Simulation summary

According to PBEsol, tetragonal strontium copper oxychloride (I4/mmm) has a density of electronic states g(E) within roughly 0.2 eV on either side of the Fermi level of 0.123 states/eV per atom.
According to HSE06, MnPtNi2 (P4/mmm) (on the lattice of MnPtPd2) has a density of electronic states g(E) within roughly 0.2 eV on either side of the Fermi level of 0.282 states/eV per atom, a spin polarization ratio near the Fermi energy of -10.85 % and a largest single-site spin moment (m_max) of 4.395 μ_B.
According to HSE06, orthorhombic Fe1 Mn1 Ni5 Pt1 (Amm2) has a density of electronic states g(E) within roughly 0.2 eV on either side of the Fermi level of 0.168 states/eV per atom, a spin polarization ratio near the Fermi energy of 19.03 % and a largest single-site spin moment (m_max) of 4.020 μ_B.
According to r²SCAN+D3(BJ), hexagonal S2 Se2 Ti1 W1 (P-6m2) (-1.2% biaxial strain in the (0001) plane) (remark: doubtful: the average over energy may be far from the value at the Fermi level itself, and can even change the other way) has a density of electronic states g(E) within roughly 0.2 eV on either side of the Fermi level of 0.366 states/eV per atom.
At the r2SCAN level, tetragonal scandium disilicide (I4/mmm) shows a density of electronic states g(E) within roughly 0.2 eV on either side of the Fermi level of 0.920 states/eV per atom, an average Fermi velocity of 4.384 10⁵ m/s and an energy difference ΔE with respect to the Cmcm phase of 270.7 meV per atom.
At the HSE06 level, monoclinic Al5 Ir1 Ti2 (C2/m) shows a density of electronic states g(E) within roughly 0.2 eV on either side of the Fermi level of 0.341 states/eV per atom.
According to HSE06, tetragonal Nd1 Pb2 Pd2 (I4/mmm) (remark: not the ground state; doubtful: the cell isn't fully relaxed) has a density of electronic states g(E) within roughly 0.2 eV on either side of the Fermi level of 0.967 states/eV per atom, a spin polarization ratio near the Fermi energy of 49.44 % and a largest single-site spin moment (m_max) of 3.767 μ_B.
Experiment gives USbTe (tetragonal P4/nmm) an ordered moment of 1.93 μB (single crystal, for U, magnetization). At the MVS level, USbTe (I4/mmm) shows a density of electronic states g(E) within roughly 0.2 eV on either side of the Fermi level of 0.471 states/eV per atom, a spin polarization ratio near the Fermi energy of 71.36 % and a largest single-site spin moment (m_max) of 2.720 μ_B.
At the PBEsol level, tetragonal Nb1 O4 Sr2 (I4/mmm) shows a density of electronic states g(E) within roughly 0.2 eV on either side of the Fermi level of 0.398 states/eV per atom, a G_VRH of 63.92 GPa, a Young's modulus (Voigt–Reuss–Hill average) of 166.4 GPa, a second-order elastic constant C11 of 272.3 GPa, a second-order elastic constant C12 of 51.54 GPa and a second-order elastic constant C13 of 92.19 GPa.
At the LDA level, cubic Au2 Ca1 Mn1 (Fm-3m) shows a density of electronic states g(E) within roughly 0.2 eV on either side of the Fermi level of 0.601 states/eV per atom, an average Fermi velocity of 6.101 10⁵ m/s, a spin polarization ratio near the Fermi energy of -39.86 % and a largest single-site spin moment (m_max) of 3.948 μ_B.
According to r2SCAN, orthorhombic Fe1 Hf3 (Cmcm) (+1% biaxial strain in the (001) plane) has a density of electronic states g(E) within roughly 0.2 eV on either side of the Fermi level of 1.073 states/eV per atom, a strain-induced change in total energy of 1.985 meV per atom and an average of the two in-plane principal stresses (tension taken as positive) of 1.710 GPa.
At the HSE06 level, hexagonal Ge1 Ta1 (P63/mmc) shows a density of electronic states g(E) within roughly 0.2 eV on either side of the Fermi level of 0.365 states/eV per atom and an average Fermi velocity of 7.177 10⁵ m/s.
According to PBEsol, orthorhombic Sb2 Sc3 Se1 (Immm) has a density of electronic states g(E) within roughly 0.2 eV on either side of the Fermi level of 0.374 states/eV per atom, a G_VRH of 43.84 GPa, a Young's modulus (Voigt–Reuss–Hill average) of 110.5 GPa, a Poisson's ratio (Voigt–Reuss–Hill average) of 0.260, a longitudinal sound velocity vl (polycrystalline) of 4.937 km/s and an aggregate shear-wave velocity VS of 2.813 km/s.
According to HSE06, cubic Br6 Ir1 Na2 (Fm-3m) has a density of electronic states g(E) within roughly 0.2 eV on either side of the Fermi level of 0.748 states/eV per atom.
At the AM05 level, tetragonal Co2 Cr1 Ge1 (P4/mmm) (+1.6% biaxial strain in the (110) plane) shows a density of electronic states g(E) within roughly 0.2 eV on either side of the Fermi level of 0.592 states/eV per atom, an average Fermi velocity of 2.100 10⁵ m/s, a spin polarization ratio near the Fermi energy of 75.11 % and a largest single-site spin moment (m_max) of 2.044 μ_B.
According to r2SCAN, tetragonal Co1 Ni1 Ru4 Ta2 (P4/mmm) (-3% uniaxial strain along [001], other dimensions held) has a density of electronic states g(E) within roughly 0.2 eV on either side of the Fermi level of 0.935 states/eV per atom and a stress along the uniaxial loading direction (positive for tension) of -11.94 GPa.
According to rev-vdW-DF2+SOC, tetragonal Co4 Fe1 Ni5 (P4/mmm) has a density of electronic states g(E) within roughly 0.2 eV on either side of the Fermi level of 1.386 states/eV per atom, a largest single-site spin moment (m_max) of 2.674 μ_B and a largest magnitude of the atomic orbital moment μL of 0.107 μ_B.
At the PBEsol level, orthorhombic Au5 Pd1 Zn4 (Cmmm) shows a density of electronic states g(E) within roughly 0.2 eV on either side of the Fermi level of 0.287 states/eV per atom.
According to MS1, CoNi5Cu4 (P4/mmm) (remark: doubtful: the average over energy may be far from the value at the Fermi level itself, and can even change the other way) has a density of electronic states g(E) within roughly 0.2 eV on either side of the Fermi level of 0.800 states/eV per atom.
At the r2SCAN level, orthorhombic Al2 As3 In2 P1 (Cmmm) (at 8 GPa) shows a density of electronic states g(E) within roughly 0.2 eV on either side of the Fermi level of 0.411 states/eV per atom.
At the r2SCAN level, rhombohedral N2 Nb1 Ru1 Zr1 (R3m) (-1% uniaxial strain along [0001]) shows a density of electronic states g(E) within roughly 0.2 eV on either side of the Fermi level of 0.560 states/eV per atom, a strain-induced change in total energy of 1.480 meV per atom and a stress along the uniaxial loading direction (positive for tension) of -3.533 GPa.
At the BLYP level, PbZn4Te5 (R-3m) (remark: doubtful) shows a density of electronic states g(E) within roughly 0.2 eV on either side of the Fermi level of 0.304 states/eV per atom.
According to PBEsol, tetragonal C1 La1 Si2 Ta2 (P4/mmm) has a density of electronic states g(E) within roughly 0.2 eV on either side of the Fermi level of 0.535 states/eV per atom.
According to PBEsol, orthorhombic Co3 Mn4 Ni1 (Amm2) (on the lattice of Ti4Co3Ni) has a density of electronic states g(E) within roughly 0.2 eV on either side of the Fermi level of 1.007 states/eV per atom, a spin polarization ratio near the Fermi energy of 25.82 % and a largest single-site spin moment (m_max) of 3.312 μ_B.